Th2PtSnGe2 [Imm2] / r2SCAN+rVV10 / heat of formation -0.81 eV atom⁻¹
WS2, doped with 10^20.7 cm⁻³ Nb, grown at 800 °C with anion share 0.7 / our DFT code (r2SCAN) (remark: an upper limit) / log10 of the compensating charge density in cm⁻³ 12
zinc-blende BeSe / r2SCAN+rVV10 / total magnetic moment per atom 0.00 μB/atom
Be-doped GaAs (10^19.35 cm⁻³) grown at 600 °C with an anion share of 0.7 / HSE (33% exact exchange) defect and phase energies with PBEsol corrections in mass action / thermodynamic supersaturation 0.0403 eV
Mg3CuZn2As4 [Pm] / DFT-r2SCAN / heat of formation -0.44 eV atom⁻¹
alpha-GaPO4 [P3121] / DFT-r2SCAN / average volume per atom 12.8 Å^3/atom [experimental value: volume 12.74 Å³/atom (293 K, diffraction)]
SnS with 10% SnSe, doped with 10^18.55 cm⁻³ Ag, grown at 400 °C with anion share 1 and 10^−1.5 bar of hydrogen, annealed at 400 °C / our DFT code (r2SCAN) (remark: hydrogen from H2 or its compound with the anion, whichever gives it the lower chemical potential; in holes, at the solubility limit) / log10 doping limit (cm⁻³) 19.83
RbAlMo2O8 [P-3m1] / PBE0 / calculated minimum direct energy gap 6.37 eV / crystal density 3.48 g/cm3
ScVO4 [Cmcm] / DFT-HSE06 / calculated energy band gap 4.63 eV [experimental value: ScVO4 (I41/amd): optical gap 3.49 eV (77 K, lowest band of the luminescence excitation spectrum)]
ordered CsI0.5Br0.5 [Pmma] / r2SCAN+rVV10 / crystal density 4.58 g/cm3 / decomposition energy (negative if stable) 11 meV atom⁻¹ / atomisation energy per atom 3.04 eV atom⁻¹
TiRe (B2) at Re richness 0.26 / PBE surface energies in the Wulff construction / percentage of dominant facets 91.0 %
Er2Rh2ZnGa3 [Cm] / DFT-r2SCAN / decomposition energy (negative if stable) 33 meV atom⁻¹ / DOS at E_F 0.52 per eV per atom
C40 CrSi2(11-21) slab [P6222], no spin / DFT-r2SCAN / work function φ 4.47 eV [experimental value: CrSi2 (P6222): work function 3.7 eV]
HfO2: monoclinic HfO2 with 2 F and 1 N added, and 2 O removed, in charge state −1, structure 31832e / our DFT code (PBEsol) / energy referenced to the starting point -0.89 eV
CaY2Pd3 [P-1] / DFT-r2SCAN / average volume per atom 23.4 Å^3/atom
Ni9Bi3As8 [R-3m] / DFT-r2SCAN / crystal density 8.83 g/cm3 / decomposition energy (negative if stable) 44 meV atom⁻¹ / atomisation energy per atom 3.80 eV atom⁻¹ / DOS at E_F 0.49 per eV per atom
YFeBr [P-3m1] / r2SCAN+rVV10 / average volume per atom 23.6 Å^3/atom
CaRh [Pm-3m], (111) surface / r2SCAN+rVV10 / E_surf 1.06 J m-2
GaSb, doped with 10^18.85 cm⁻³ Be, grown at 600 °C with anion share 0.5 / VASP (PBEsol) (remark: in holes, at the solubility limit) / log10 doping limit (cm⁻³) 20.30
BaPbTe2 [R-3m] / r2SCAN+rVV10 / crystal density 6.44 g/cm3 / decomposition energy (negative if stable) 33 meV atom⁻¹ / atomisation energy per atom 3.85 eV atom⁻¹
LaLuSe2S [P21/m] / DFT-HSE06 / calculated energy band gap 2.10 eV
CaLa3H11 [R3m] / DFT-r2SCAN / total magnetic moment per atom 0.00 μB/atom
CsTl2I3 [Immm] / r2SCAN+rVV10 / heat of formation -1.00 eV atom⁻¹
SrCu4As2 [R-3m] / DFT-r2SCAN / heat of formation -0.41 eV atom⁻¹